DFT results

With HSE06, we obtain for NaMnO2 (space group P-1) a maximum site-projected spin moment of 3.256 Bohr magnetons. As measured, NaMnO2 (P-1) has an ordered moment of 2.92 μB (for Mn, neutron powder diffraction). Calculations on Na2IrF6 (space group P-31m) with HSE06 yield a maximum site-projected spin moment of 0.633 Bohr magnetons.